DFT results

Formula  Space group  Case  Method  Remark  Result  expt.
wolframite-type GaTaO4  P2/c  -  r²SCAN  -  lattice thermal conductivity in its best direction at 300 K by the Boltzmann equation in r2SCAN 11.62 W/(m K)  -
elpasolite Rb2NaAlF6  Fm-3m  -  r²SCAN  -  lattice thermal conductivity along a at 300 K by the Boltzmann equation in r2SCAN 2.93 W/(m K); lattice thermal conductivity along b at 300 K by the Boltzmann equation in r2SCAN 2.93 W/(m K); lattice thermal conductivity along c at 300 K by the Boltzmann equation in r2SCAN 2.93 W/(m K); free path beyond which half of the heat is carried at 300 K by the Boltzmann equation in r2SCAN 22.3 nm; mean lattice thermal conductivity with one isotope of each element at 300 K by the Boltzmann equation in r2SCAN 2.94 W/(m K); share of the heat-carrying phonons' scattering that is by four-phonon collisions at 300 K by the Boltzmann equation in r2SCAN 16.8 %  -
BaDy₂CoO₅  Immm, #71  -  r2SCAN+U  -  energy of formation -3.17 eV/atom  -
Ba₂BiTaO₆ (001) surface  C2/m, #12  -  r²SCAN  -  surface energy 0.73 J/m2  -
Nb₂Te₂S  P2₁/m, #11  -  Eliashberg theory (on r2SCAN's linear response, with PBEsol's spin-orbit correction)  -  product of λ and the phonons' mean square energy 181 meV²; logarithmic mean energy of the phonons that couple in r2SCAN, with any correction for spin-orbit coupling 12.2 meV  -
HfOS  P2₁3, #198  -  r²SCAN  -  volume 15.2 Å³/atom  -
skutterudite LaPt₄Ge₁₂  -  -  r²SCAN  -  bulk modulus 118 GPa  -
AgCdAlTe₃  Cc, #9  -  r2SCANh  without LO-TO splitting  top optical phonon 334 cm-1  -
HgBeS₂  I4̄2d, #122  -  r²SCAN  -  energy of formation -0.69 eV/atom  -
wolframite-type ScNbO₄  -  -  HSE  -  calculated least direct gap 5.22 eV; calculated band gap with spin-orbit coupling 5.20 eV; density 4.83 g/cm³; energy above competing phases -51 meV/atom  optical gap = 4.8 eV (from a fit with excitons, not a Tauc plot, at room temperature, by diffuse reflectance, on a powder), band gap = 4.8 eV (monoclinic wolframite-type, powder, UV-vis diffuse reflectance)
chalcopyrite MgSnP₂  -  temperature: 300  GGA-PBEsol  -  lattice thermal conductivity in its best direction at 300 K by the Boltzmann equation in PBEsol 15.69 W/(m K); mean lattice thermal conductivity with one isotope of each element at 300 K by the Boltzmann equation in PBEsol 15.21 W/(m K); share of the heat-carrying phonons' scattering that is by four-phonon collisions at 300 K by the Boltzmann equation in PBEsol 10.3 %; free path beyond which half of the heat is carried at 300 K by the Boltzmann equation in PBEsol 216.3 nm; lattice thermal conductivity along a at 300 K by the Boltzmann equation in PBEsol 14.05 W/(m K); lattice thermal conductivity along b at 300 K by the Boltzmann equation in PBEsol 14.05 W/(m K)  -
Ga2Se2S  Imm2  -  rev-vdW-DF2  -  energy of formation -0.60 eV/atom  -
ScRuB₄  Cmmm, #65  -  r²SCAN  -  volume 9.4 Å³/atom  -
NaMn₃(CO₃)₄  P1̄, #2  -  r2SCAN+U  the magnetic order is undecided  largest atomic moment 4.29 μB; magnetisation 0.23 T; lead of parallel spins over the best other order -7 meV per magnetic atom  -
Zr4TcZn3  Im-3m  -  r²SCAN  -  calculated band gap 0.00 eV  -
Lu₆PtBi₂  P6̄2m, #189  -  r²SCAN  -  density 11.66 g/cm³; energy above competing phases 20 meV/atom; cohesive energy 4.78 eV/atom; states at Fermi level 0.58 per eV per atom  -
ScTiNi₂Sn₂  P4̄m2, #115  spin-orbit: if heavy  the Boltzmann equation for a metal (on r2SCAN's electron-phonon coupling, with PBEsol's spin-orbit correction)  -  phonon-limited resistivity at 300 K 74.17 μΩ cm; phonon-limited resistivity at 300 K along the best direction in r2SCAN, with any correction for spin-orbit coupling 68.62 μΩ cm; ratio of the highest to the lowest resistivity by direction in r2SCAN, with any correction for spin-orbit coupling 1.29; mean free path of electrons at 300 K in r2SCAN, with any correction for spin-orbit coupling 3.2 nm; Drude lifetime of the electrons at 300 K in r2SCAN, with any correction for spin-orbit coupling 9.7 fs; resistivity at 300 K of a square wire 8 nm wide in r2SCAN, with any correction for spin-orbit coupling 90.0 μΩ cm  -
chalcopyrite BeSnAs2  I-42d  (102) surface  r²SCAN  -  surface energy 0.87 J/m2  -
MgMo₂O₄  Fd3̄m, #227  -  HSE  -  largest atomic moment 1.58 μB; magnetisation 0.00 T  -
Ca₄SeS₃ (100) surface  Pm3̄m, #221  -  r²SCAN  -  surface energy 0.48 J/m2  -
MgGa₂SnN₄  I4̄2m, #121  -  r²SCAN  -  lattice thermal conductivity in its best direction at 300 K by the Boltzmann equation in r2SCAN 69.71 W/(m K)  -
TaPd2  Immm  -  r²SCAN  -  volume 15.5 Å³/atom  volume = 15.36 Å³/atom (diffraction)
Sc₃AuN  Imma, #74  -  r²SCAN  -  shear modulus 62 GPa; Young's modulus 159 GPa  -
LaOI  P4/nmm, #129  -  HSE06+D3  -  calculated least direct gap 4.41 eV; calculated band gap with spin-orbit coupling 4.04 eV; density 6.33 g/cm³; energy above competing phases -182 meV/atom  optical gap = 4.82 eV (powder, diffuse reflectance edge), band gap = 4.82 eV (powder, diffuse reflectance)